Computed values

Within MS-B86bl, the (10-11) anti-CdCl2-type Y2C surface (thickness t = 9.1 Å) is found to have a D(E) averaged from about 0.2 eV below to about 0.2 eV above EF of 1.003 states/eV per atom.
A ruthenium atom occupying an iridium lattice site (4-fold site) in Ir5VSc2B2 (space group P4/mbm) (substituted fraction x = 1/20) was studied in GGA-PBEsol (remark: doubtful), where its total magnetization of the cell equals 2.092 μB.
The (0001) surface of Pd2Ga2Al (space group P-3m1) (10.3 Å film) was studied in GGA-PBEsol, where its D(E) averaged from about 0.2 eV below to about 0.2 eV above EF equals 0.308 states/eV per atom.
Within r²SCAN, the (110) Sn4Co surface (space group Ccce) (thickness t = 5.4 Å) is found to have a surface energy per unit area of 0.51 J m-2.
Ga substituting for Mo in TaWMo2Se8 (space group Imm2) (1 in 4) was studied in HSE06+D3(BJ) (remark: doubtful: it includes the strain energy of another functional's geometry), where its substitution energy E_sub equals 4.23 eV.
Within PET-OMat-S (machine-learned potential), the (010) Hf5ScC6 surface (space group C2/m) (thickness t = 9.8 Å) is found to have a surface energy per unit area of 3.27 J m-2.
A hafnium atom occupying a zirconium lattice site in Ni9ZrMg2 (space group R-3m) (substituted fraction x = 1/4) was studied in GGA-PBEsol (remark: doubtful), where its electron spin polarization in an energy window around EF equals -10.85 %, its total magnetization of the cell equals 5.503 μB and its largest local spin magnetic moment μ_spin equals 0.178 μB.
the (010) CuSc2Se surface (space group Cmcm) (thickness t = 10.5 Å) was studied in r²SCAN, where its surface energy per unit area equals 0.37 J m-2.
Within HSE, a tantalum atom occupying an yttrium lattice site in Y2C2Se (space group P-1) (substituted fraction x = 1/12) (remark: doubtful: the cell isn't fully relaxed) is found to have a D(E) averaged from about 0.4 eV below to about 0.4 eV above EF of 0.200 states/eV per atom.
Within HSE, the (001) SnCu2In2 surface (space group C2/c) (thickness t = 5.7 Å) is found to have a theoretical VBM–CBM gap of 0.00 eV.
The (010) surface of SrCaAuAl (space group Amm2) (8.7 Å film) was studied in r2SCAN+SOC (remark: doubtful: it includes the strain energy of another functional's geometry), where its surface energy per unit area equals 0.66 J m-2.
Within WC, a neutral N interstitial in Zr2Rh3Si (space group R-3m) (24-atom cell) is found to have a D(E) averaged from about 0.4 eV below to about 0.4 eV above EF of 0.605 states/eV per atom.
Within DFT-LDA, PbCdAsSb (space group Cc) is found to have a theoretical VBM–CBM gap of 0.00 eV.
the (100) Cu5Co2 surface (space group C2/m) (thickness t = 12.3 Å) was studied in r²SCAN, where its surface energy per unit area equals 1.96 J m-2.
TiMo2 (space group P-3m1) was studied in GGA-PBEsol, where its θD^el equals 392.6 K.
YBiO2I2 (space group P4mm) was studied in BEEF-vdW, where its single-crystal elastic constant C13 equals 6.35 GPa, its single-crystal elastic constant C33 equals 17.24 GPa, its single-crystal elastic constant C44 equals 4.87 GPa and its isotropic Poisson ratio (VRH) equals 0.248.
the (111) BiCs2F6 surface (space group Fm-3m) (thickness t = 5.4 Å) was studied in r²SCAN, where its surface energy per unit area equals 0.08 J m-2.
Within rMS-RPBEl, the (001) Fe2P surface (space group Pnma) (thickness t = 12.9 Å) (remark: doubtful: it includes the strain energy of another functional's geometry) is found to have a surface energy per unit area of 1.78 J m-2.
A neutral vacancy on the titanium sublattice (site 3 of 3) in Ti5W3Si8 (space group Pmm2) (32 atoms/cell) was studied in HISS+SOC, where its D(E) averaged from about 0.4 eV below to about 0.4 eV above EF equals 0.361 states/eV per atom.
Within PET-OMat-S (machine-learned potential), a neutral N interstitial in BaSi2 (space group P4332) (24-atom cell, Si-rich) is found to have a formation energy of -0.77 eV.
luzonite Cu3AsS4 was studied in PBEsol+D3, where its D(E) averaged from about 0.4 eV below to about 0.4 eV above EF equals 0.232 states/eV per atom.
A carbon atom occupying a nitrogen lattice site (site 5 of 8) in Mo4W3HfN8 (space group Pm) (6.25% C doping) was studied in GGA-PBEsol, where its D(E) averaged from about 0.4 eV below to about 0.4 eV above EF equals 0.386 states/eV per atom.
Within r2SCAN+SOC, an indium atom occupying a zinc lattice site in Zn4Cu3Au (space group P4/mmm) (substituted fraction x = 1/16) (remark: doubtful: it includes the strain energy of another functional's geometry) is found to have a substitution energy E_sub of 0.54 eV.
Within GGA-PBEsol, Sb substituting for Si (3-fold site) in GeSi2C3 (space group Cm) (1 in 12) is found to have a substitution energy E_sub of 3.20 eV.
A neutral Rh vacancy in MnRhAsO (space group P4/nmm) (32-atom cell) was studied in r²SCAN, where its average nearest-neighbor outward relaxation at the defect site equals -0.155 angstrom and its largest host-atom relaxation distance equals 0.178 angstrom.
Nb6PtAl (space group Pm-3) was studied in r²SCAN, where its unit cell dimension a equals 5.175 angstrom.
Within PET-OMat-S (machine-learned potential), a neutral gallium antisite on the aluminum site in AlGa3As2Sb2 (space group Cmm2) (relative to the pure elements, supercell of 32 atoms) is found to have a formation energy of 0.14 eV.
The (100) surface of LaCoPO (space group P4/nmm) (7.8 Å film) was studied in GGA-PBEsol, where its net magnetization equals 0.00 μB per atom.
Within r2SCAN+rVV10, PbFAt (space group P4/nmm) is found to have a unit cell dimension a of 4.239 angstrom, a c-axis lattice parameter of 9.298 angstrom, a theoretical density of 8.668 g/cm3, a mean nearest-neighbor separation of 2.848 angstrom and a mean spacing of neighbouring layers of 9.298 angstrom.
Within r2SCAN+D3(BJ), a lutetium atom occupying a tantalum lattice site (site 2 of 2) in 4Hb-TaSe2 (space group P63/mmc) (substituted fraction x = 1/12) is found to have a unit cell dimension a of 3.506 angstrom, a c-axis lattice parameter of 25.15 angstrom, an avg. dopant–NN distance (6 neighbors) of 2.738 angstrom and a change in cell volume per atom of 2.169 %.
Within HSEsol, a lutetium atom occupying an yttrium lattice site (next to 2 Ir and 4 Te) in IrY4Te3 (space group Cmmm) (substituted fraction x = 1/16) (remark: doubtful: the cells may differ in a second way, such as a distortion that only some of them made, so their differences needn't come from the stated change) is found to have a D(E) averaged from about 0.4 eV below to about 0.4 eV above EF of 0.420 states/eV per atom.
WNi4 (space group I4/m) was studied in MEAM (force field), where its mean atomic volume equals 11.7 Å³/atom. When it is measured, the volume is 11.67 Å³/atom (diffraction).